Calculated properties

As measured, SnSe (orthorhombic (GeS-type, Pnma)) has an electron affinity of 4.03 eV ((100) face, photoemission plus optical absorption). The (001) facet of NaCl-type SnSe (14.9 Å film) was studied in DFT (LDA), where its electron affinity equals 4.20 eV.
Within r2SCAN+D3(BJ), the (010) facet of CdSiPAs (space group Cc) (8.1 Å film) is found to have an electron affinity of 4.32 eV.